Computed values

formula	symmetry	system	functional	remark	highest Γ-point phonon frequency [cm-1]	experiment
As2GaN3	Pm	-	PET-MAD-S 1.6 (machine-learned potential)	without LO-TO splitting	871	-
ordered HgSe0.2Te0.8	I-4	-	PET-OMat-S+D3(BJ) (machine-learned potential)	without LO-TO splitting	156	-
zinc-blende boron nitride	-	-	DFT-PBE	without LO-TO splitting	1026	highest zone-centre phonon 1055 cm⁻¹ (zinc blende, UV Raman)
lithium gallium telluride	R3m	on the lattice of LiInTe2	DFT-PBE	without LO-TO splitting	307	unstrained LiGaTe2 (I-42d): highest zone-centre phonon 340 cm⁻¹ (Raman and infrared spectra)